Simulation summary

γ-Sr2GeSe4, start: r²SCAN | GW (G₀W₀@r²SCAN) | computed band gap: 3.32 eV [lab value: band gap = 2.0 eV (optical)]